Crystal, Space group, Case, Theory, E_vac − E_VBM [eV], observed
β-calcium tetraborate(010) surface, -, -, r²SCAN, 6.5, -
orthorhombic CoNi2Bi3O8(100) surface, "Pmc21, No. 26", -, r²SCAN, 4.9, -
orthorhombic Si2As4Se(100) surface, "Pnma, No. 62", -, r2SCAN+rVV10, 5.2, -
orthorhombic AuNa2As(100) surface, "Cmcm, No. 63", -, r²SCAN, 2.5, -
matlockite (lead chlorofluoride), "P4/nmm, No. 129", (001) surface plane, r2SCAN+rVV10, 7.6, -
Al2SnS4, I422, (110) surface, r²SCAN, 6.0, -
monoclinic CaO2 (calcium peroxide), "C2/c, No. 15", (10-1) surface plane, r2SCAN+rVV10, 5.3, -
Rb2CrO4, Pnma, "(001) surface, no spin", r2SCAN+U, 5.5, -
orthorhombic CrOCl (chromium(III) oxychloride), "Pmmn, No. 59", (001) surface plane, r2SCAN+U+rVV10, 6.8, -
BiAlO3, Pmc21, (110) surface, r²SCAN, 7.0, -
hexagonal CuLu3SiSe7(10-10) surface, "P63, No. 173", -, r²SCAN, 5.6, -
triclinic Nb12Sn7O44(010) surface, "P-1, No. 2", -, r²SCAN, 8.1, -
monoclinic Cs2Ge2SiO7(010) surface, "Cc, No. 9", -, r2SCAN+rVV10, 4.1, -
tetragonal TiGe2O6(110) surface, "P42/mnm, No. 136", -, r²SCAN, 8.1, -
scheelite lithium lutetium fluoride(112) surface, -, -, r²SCAN, 8.7, -
herzenbergite (tin monosulfide), -, (100) surface plane, r²SCAN, 4.7, "ionisation energy = 4.87 eV (orthorhombic (GeS-type, Pnma), (100) face, XPS secondary cut-off)"
TlIn2F7, Immm, (101) surface, r2SCAN+rVV10, 8.1, -
cubic YKCs2H6(110) surface, "Fm-3m, No. 225", -, r²SCAN, 4.8, -
hexagonal SiO2 (silica), "P6/mmm, No. 191", (0001) surface plane, r²SCAN, 8.4, SiO2 (amorphous): ionisation energy = 9.4 eV
manganochromite (manganese chromite), -, (100) surface plane, r2SCAN+U, 4.9, -
Ni7AuGa16S32, C2/m, (001) surface, r2SCAN+rVV10, 4.7, -
rhombohedral Na6O7C2(0001) surface, "R-3, No. 148", -, r²SCAN, 3.9, -
orthorhombic La3NTe3(001) surface, "Cmce, No. 64", -, r2SCAN+rVV10, 5.0, -
hexagonal GeSi3C4(10-10) surface, "P63mc, No. 186", -, r2SCAN+rVV10, 5.6, -